Simulation summary

crystal & symmetry & system & theory & volume [Å³/atom] & lab value \\
\hline
tetragonal LaAlO$_3$ & I4/mcm, no. 140 & uniaxial [001] strain of -1.5% & PBE & 11 & unstrained LaAlO3 (Pm-3m): volume = 11.11 Å³/atom (diffraction) \\
AlInGa2O6 & P-3m1 & +0.75% biaxial strain in the (10-10) plane & PBE & 11 & - \\
orthorhombic ordered NiGe$_{0.5}$Si$_{0.5}$ & Pmc2$_1$, no. 26 & biaxially strained by +3% in the (001) plane & r2SCAN & 13 & - \\
CuAuO2 & R-3m & - & PBEsol & 14 & - \\